Computed values

Crystal & Space group & System & Functional & Remark & Result & expt. \\
\hline
Al4As3Sb & Cm & (010) surface, 8.2 Å film & HSE06@PBE & - & electron affinity (EA) 3.90 eV & - \\
trigonal Hg2CdS3 & P3m1 & neutral Hg vacancy (site 1 of 2), 24 atoms/cell & DFT (PBEsol) & doubtful: the moment doesn't fit the electron count, so bands are partly filled on this k-mesh & M_tot per cell 0.747 Bohr magnetons; largest single-site spin moment (m_max) 0.064 Bohr magnetons & - \\
HfTi5N6 & C2/m & neutral Ti vacancy (site 2 of 3), 24-atom cell & DFT (r2SCAN) & - & D(E) averaged from about 0.4 eV below to about 0.4 eV above EF 0.336 states/eV per atom & - \\
CrB-type CaSi & Cmcm & (001)-oriented surface, t_film = 11.7 Å & DFT (PBE) & doubtful & D(E) averaged from about 0.2 eV below to about 0.2 eV above EF 0.228 states/eV per atom & - \\
CrBr3 & - & two-dimensional (2D) nanosheet & DFT (PBE) & - & computed bandgap 1.75 eV & - \\
GeSi3O8 & C2 & Ga substituting for Si (site 1 of 2), 1 in 12 & hybrid DFT (HSE06) & - & computed width of the largest electronic gap close to EF 5.872 eV; computed energy separation between the highest filled and lowest empty states 0.370 eV; M_tot per cell 1 Bohr magnetons; largest single-site spin moment (m_max) 0.231 Bohr magnetons & - \\
orthorhombic ZrHf2ScN & Cmcm & - & rev-vdW-DF2 & doubtful: the average over energy may be far from the value at the Fermi level itself, and can even change the other way & D(E) averaged from about 0.4 eV below to about 0.4 eV above EF 0.680 states/eV per atom & - \\
orthorhombic CrGeTe2 & Pnnm & - & DFT-LDA & doubtful: it includes the strain energy of another functional's geometry & ΔEf 0.15 eV per atom & - \\
monoclinic Zn4S3Se & Cm & (010)-oriented surface, t_film = 7.8 Å & DFT (PBE) & - & mean NN distance 2.315 Å; vertical distance between the film's topmost and bottommost nuclei 6.460 Å; minimum nearest-neighbour distance 2.278 Å & - \\
rhombohedral Bi2TeI & R-3m & Br-for-Te substitution, Br doping level: 12.5% & PBE+D4 & doubtful: the moment doesn't fit the electron count, so bands are partly filled on this k-mesh & M_tot per cell 0.558 Bohr magnetons; largest single-site spin moment (m_max) 0.049 Bohr magnetons & - \\
alpha-FeBiO3 & - & - & DFT (PBEsol) & - & largest single-site spin moment (m_max) 3.635 Bohr magnetons & ordered moment 4.11 μB (rhombohedrally distorted perovskite, single crystal, for Fe) \\
tetragonal Si & I4_1/amd & substitutional Ga dopant, +1% biaxial strain in the (001) plane, 1/54 doping & DFT (PBEsol) & - & unit cell dimension a 3.881 Å; cell length c 5.387 Å; average of the 4 shortest interatomic distances from the doping site 2.381 Å; lattice volume change on a per-atom basis -0.062 % & - \\
trigonal TiHf2Se4Te2 & P3m1 & - & DFT (PBE) & doubtful: it includes the strain energy of another functional's geometry & ΔEf -1.13 eV per atom & - \\
monoclinic Nb2Si3C5 & Cm & neutral Si vacancy (site 2 of 2), 30 atoms/cell & DFT (r2SCAN) & - & mean radial shift ⟨Δr⟩ of the defect's first neighbours (negative if inward) 0.310 Å; max. displacement of host atoms 0.320 Å & - \\
monoclinic ZrHfS2Te2 & Pm & - & DFT-LDA & doubtful: it includes the strain energy of another functional's geometry & ΔEf -1.33 eV per atom & - \\
AlCaSi & - & (11-20)-oriented slab, approximately 10 Å thick, indexed in the ordered unit cell, with Sr on the outermost Ca sites & PBE+D4 & - & D(E) averaged from about 0.2 eV below to about 0.2 eV above EF 0.432 states/eV per atom & - \\